DFT results

Formula; Space group; Case; Theory; Result; lab value
Sn2Zn2TeSSe2; P3m1; at 6 GPa; optPBE-vdW; mean atomic volume 25.0 Å³/atom; -
BAl6P2As5; Imm2; -; r²SCAN; ΔHf -0.48 eV atom⁻¹; -
Ba2Zn2PAsO; Cm; -; GGA-PBEsol; electron effective mass 0.29 mₑ; -
Bi1 In1 Sn1; #215; -; MACE-MPA-0 (machine-learned potential); mean atomic volume 33.0 Å³/atom; -
L12 MnPt3; Pm-3m; -; SCAN+rVV10; magnetic moment per atom 1.13 Bohr magnetons per atom; net moment 1.01 μB/atom (give or take 0.08, on a bulk sample)
Ir1 Mn1 Rh1 V1; #47; -; PBEsol+DMFT; "largest lasting magnetic moment of any d shell in the paramagnetic regime 1.922 μB; max. d-shell μ_inst 2.688 μB; quasiparticle mass enhancement 1/Z 3.250"; -
Al3 Cr4 Hf1; #123; in the unit cell of TaCr4Al3; rVV10; "electronic DOS in a window of about ±0.2 eV centered on the Fermi energy 0.764 states/eV per atom; spin polarization P close to the Fermi level -7.60 %; largest local spin magnetic moment μ_spin 2.364 μB; MCA energy (positive for easy-axis anisotropy) 0.296 meV atom⁻¹; magnetocrystalline anisotropy energy density (positive for an easy axis) 3.305 MJ/m³; atomic orbital magnetic moment (most magnetic element) -0.034 μB"; -
Mg5HgS4Se2; P3m1; -4.5% biaxial strain in the (11-20) plane; DFT-LDA; calculated smallest direct gap 1.037 eV; -
Hf1 In2 O7 Si1; #8; under uniaxial strain of +0.8% in the [001] direction; HSE; calculated energy gap 4.49 eV; -
Y4LuP5; I4/m; -; PET-OMat-S (machine-learned potential); lowest zone-centre optic mode frequency (negative when imaginary) 94.19 cm⁻¹; -
Ag5 Al4; #2; under uniaxial strain of -1.5% in the [001] direction; r²SCAN; mean atomic volume 16.3 Å³/atom; -
Li3VO4; I-42m; -; GGA-PBEsol; ΔHf -2.42 eV atom⁻¹; -